Calculated properties

formula	symmetry	case	functional	remark	theoretical band-gap energy [eV]	measured
BaMgPt2O6	Amm2	-	DFT-LDA	-	0.73	-
Mo3S5Te	Cm	-	HSE12	-	1.47	-
Ga4P2AsSb	P3m1	-	mBEEF	-	0.00	-
GaSe	C2/m	-	PBEsol+D3	-	0.71	GaSe (phase not stated): band gap 2.13 eV (single crystal, 10 K, from exciton series, V1-C1 transition, optical exciton spectra)
HfPtSSe3	P3m1	-	HSE06+D3	-	0.89	-
chalcopyrite CdSiAs2	-	-	HSE	-	1.50	band gap 1.55 eV
Sc3Bi2Se	Immm	-	r²SCAN+SOC	-	0.00	-
hcp Ni	-	+3% shear deformation between [1-100] and [11-20]	HSE	doubtful: the cell isn't fully relaxed	0.00	unstrained Ni (Fm-3m): band gap 0 eV (a metal, no gap)
LiTlS	P3m1	+2.25% shear deformation between [0001] and [1-100]	HSE	-	1.90	-
TiAlGe	P-62m	-	DFT-LDA	-	0.00	-
Sr2SnO2SeS	Cm	biaxial ε∥ = +0.5%, (100) plane	HSE	-	3.05	-
pyrochlore Lu2Ti2O7	Fd-3m	-	HSE	-	4.32	-
Ni3InSn2	P6/mmm	biaxial ε∥ = +3%, (0001) plane	WC	-	0.00	-
base-centered orthorhombic (BCO) NiTi	-	biaxial ε∥ = -0.5%, (001) plane	HSE	-	0.00	unstrained NiTi (phase not stated): band gap 0 eV (metallic, no gap)
W2S3Te	P3m1	under uniaxial strain of +1% in the [11-20] direction	rev-vdW-DF2	-	0.35	-
IrAl2	Fm-3m	-	N12-SX	-	0.00	-
PbCdSe2	R-3m	under uniaxial strain of +2% in the [0001] direction	HSE	-	0.99	-
GaAlSb2	R3m	external pressure of 2 GPa	GGA-PBEsol	-	0.45	-
TiPtPd	P4/nmm	-	r²SCAN	-	0.00	-
LaVO4	I41/a	C2/c symmetry prior to optimization	DFT-LDA	-	3.16	LaVO4 (monoclinic monazite, P21/c): band gap 3.4 eV (powder, 300 K, diffuse reflectance)
LaZnAl	Imm2	biaxial ε∥ = +2%, (001) plane	r²SCAN+SOC	-	0.00	-
HfTiO4	P21/m	-	sX-LDA	-	5.14	HfTiO4 (orthorhombic, Pbcn): optical gap 3.42 eV (nanostructure, nanocrystalline sputtered film, allowed indirect transition, optical transmission)
Al3P2As	P3m1	at 2 GPa	N12-SX	-	2.08	-
Ti4CSb2P	P-3m1	-	r²SCAN	-	0.00	-
Pb3GeSe4	P4/mmm	with the lattice vectors of Pb3SnSe4	HSE	-	0.69	-
MgCd3S4	P-43m	-	rMGGAC	-	2.71	-
zinc-blende CdTe	F-43m	biaxial ε∥ = +1%, (110) plane	HSE	-	1.42	unstrained CdTe (F-43m): band gap 1.44 eV (298 K)
GaAlPSb	Pmm2	ε_biax = +3% in the (010) plane, all other strains zero	MS2	-	0.25	-
Ba2LaTaO6	C2/m	ε_biax = -3% in the (001) plane, all other strains zero	HSE	-	5.12	-
Be2PN3	Cmc21	under uniaxial strain of +1.5% in the [001] direction	GGA-PBEsol	-	4.70	-
ZnSbSe	Pmn21	-	HSE	-	0.00	-
CaZn2GaSi	I4mm	-	TM	-	0.00	-